Compound & Symmetry & Case & Functional & Remark & Result & experiment \\
\hline
Ga$_3$InP$_4$ & P-4m2, #115 & - & PET-OMAD-S (machine-learned potential) & without LO-TO splitting & top zone-centre optical mode 359 cm^-1 & - \\
B1 SiC & - & - & PET-OMAD-S (machine-learned potential) & - & E$_{form}$ 0.4 eV/atom & SiC (β, cubic, F-43m): formation enthalpy = -65.3 kJ/mol (298 K) \\
GaSrGeH & P3m1, #156 & (0001)-plane biaxial strain: +0.5% & HSE06@PBE & doubtful: the step to a band edge, which was taken from another method's bands, may not hold here & calculated E$_g$^dir 1.070 eV & - \\
Ta & Im-3m & at 1.5 GPa & r²SCAN & - & λ$_{ep}$ 1.004; mean free path l$_e$ of conduction electrons at 300 K 3.442 nm & Ta (Im-3m) at ambient pressure: electron–phonon coupling constant = 0.65 (by McMillan's formula, from Tc and Debye temperature, mu* = 0.13) \\
AlCo$_2$Ta & P4/mmm, #123 & same cell size and shape as TaRu$_2$Al & PBEsol & - & net magnetization 0.5 μ_B/atom & unstrained AlCo2Ta (Fm-3m): saturation moment per atom = 0.375 μB \\
NbKO$_2$ & P6$_3$/mmc, #194 & - & PBEsol & - & static k value 11 & - \\
MgAgAs-type SnAuSc & - & pressurized to 1 GPa & optB88-vdW & - & average volume per atom 23 Å^3/atom & SnAuSc (F-43m) at ambient pressure: volume = 22.04 Å³/atom (diffraction) \\
ZnPbS$_2$ & P-4m2, #115 & same cell size and shape as CdZnS$_2$ & r²SCAN & - & hole eff. mass (directional harmonic avg.) 0.423 m₀ & - \\
Bi$_2$Mg$_3$ & C2/m, #12 & - & PBEsol & - & bulk modulus B 40 GPa & Bi2Mg3 (P-3m1): bulk modulus = 38.4 GPa (resonant ultrasound spectroscopy) \\
Ba2N & R-3m & +3% biaxial strain in the (0001) plane, other dimensions held & PBEsol & - & lowest optical phonon frequency at Γ (imaginary shown as negative) 57.28 cm^-1 & - \\
rock-salt CdS & Fm-3m, #225 & - & PBEsol & - & bulk modulus B 84 GPa & CdS (P63mc): bulk modulus = 62 GPa \\
CaCl$_2$ & Fm-3m, #225 & - & r²SCAN & - & calculated energy band gap 5.4 eV & CaCl2 (Pnnm): band gap = 10.5 eV (single crystal, XPS and quantum yield) \\
zinc-blende ZnS & F-43m, #216 & under uniaxial strain of -1.5% in the [001] direction & TASK & - & calculated energy band gap 3.9 eV & unstrained ZnS (β, F-43m): band gap = 3.54 eV (300 K) \\
Hf2CN & R3m & - & PET-OMat-S (machine-learned potential) & - & E$_{form}$ -1.0 eV/atom & - \\
WNb & Pm-3m & - & r²SCAN & doubtful & average Fermi velocity 7.901 10⁵ m/s & - \\
AlGa$_2$As$_3$ & I-4m2, #119 & +2.25% strain along [100], no Poisson relaxation & PBEsol & - & calculated E$_g$^dir 0.582 eV & - \\
MgK$_2$Cl$_4$ & I4/mmm, #139 & - & PET-MAD-S 1.6 (machine-learned potential) & - & E$_{form}$ -2.2 eV/atom & - \\
Cu2Al3 & P-3m1 & - & PBEsol & - & electrical resistivity at 300 K 7 micro-ohm cm & - \\
K$_3$CsCl$_4$ & Pm-3m, #221 & - & PBEsol & - & birefringence n$_∥$ − n$_⊥$ relative to the optic axis 0.000 & - \\
ZnO & F-43m & at 3 GPa & PET-OMAD-S (machine-learned potential) & - & longitudinal sound speed in the polycrystalline material 5.906 km/s; polycrystalline shear wave velocity 2.477 km/s; Debye characteristic temperature from elastic data 368.9 K & ZnO (P63mc) at ambient pressure: transverse speed of sound = 3 km/s, Debye temperature = 415 K; ZnO (hexagonal, point group 6mm, P63mc) at ambient pressure: longitudinal speed of sound = 6400 m/s (single crystal, extensional mode) \\
Ti2CuAl & I4/mmm & - & EAM (force field) & - & G$_{VRH}$ 33.82 GPa; Young's modulus (Voigt–Reuss–Hill average) 91.32 GPa; C$_{11}$ 131.4 GPa; C$_{12}$ 92.05 GPa; C$_{13}$ 90.68 GPa; C$_{33}$ 110.6 GPa & - \\
fluorite-type CoSi2 & Fm-3m & -1% uniaxial strain along [001] & r²SCAN & - & electronic density of states near the Fermi level (within about 0.2 eV) 0.320 states/eV per atom; average Fermi velocity 7.876 10⁵ m/s; Drude plasma energy ħω_p averaged over directions 6.561 eV; intraband plasma energy for polarisation parallel to the basal plane 6.588 eV; c-axis Drude plasma frequency 6.506 eV; orientation-averaged ρλ product 9.313 10⁻¹⁶ Ω m² & unstrained CoSi2 (Fm-3m): plasma energy = 5.8 eV (optical) \\
tetragonal LiBO$_2$ & - & - & PBEsol & - & C$_{33}$ 226.6 GPa; C$_{44}$ 164.3 GPa; isotropic Poisson ratio (VRH) 0.219; longitudinal sound speed in the polycrystalline material 10.48 km/s; polycrystalline shear wave velocity 6.282 km/s; Debye characteristic temperature from elastic data 1073 K & - \\
VCl$_2$ & Fm-3m, #225 & - & PBEsol & - & average volume per atom 19 Å^3/atom & - \\
hexagonal diamond Si & P63/mmc & +3% biaxial strain in the (10-10) plane & WC & doubtful: the gap is so narrow that the bands may be crossed or inverted & calculated E$_g$^dir 0.784 eV & unstrained Si (Fd-3m): smallest direct gap = 3.48 eV \\
TiSi$_2$C$_3$ & P3m1, #156 & +1.5% biaxial strain parallel to (0001), zero out-of-plane strain & WC & - & calculated energy band gap 1.3 eV & - \\
zinc-blende GaP & F-43m & +1.5% biaxial strain in the (001) plane, other dimensions held & GFN1-xTB (tight binding) & - & E$_{strained}$ − E$_{unstrained}$ 4.749 meV per atom; average in-plane stress (σ$_{xx}$ + σ$_{yy}$)/2 (tensile > 0) 2.171 GPa & - \\
Rb$_4$Cl$_3$F & Pm-3m, #221 & - & PBEsol & - & E$_{form}$ -2.1 eV/atom & - \\
Ti & Fm-3m, #225 & (111)-plane biaxial strain: -0.8% & LDA & - & (ρλ)_ab 5.157 10⁻¹⁶ Ω m²; bulk resistivity × MFP, c direction 5.006 10⁻¹⁶ Ω m² & - \\
NbRuCN & R3m, #160 & - & PBE & doubtful: it includes the strain energy of another functional's geometry & E$_{form}$ -0.2 eV/atom & - \\
VWC$_2$ & P-4m2, #115 & - & PBEsol & - & electronic density of states near the Fermi level (within about 0.2 eV) 0.606 states/eV per atom; average Fermi velocity 3.763 10⁵ m/s; G$_{VRH}$ 57.81 GPa; Young's modulus (Voigt–Reuss–Hill average) 160.7 GPa; C$_{11}$ 320.1 GPa; C$_{12}$ 215.9 GPa & - \\
Al$_4$AsSb$_3$ & P-4m2, #115 & - & PBEsol & - & calculated energy band gap 0.8 eV & - \\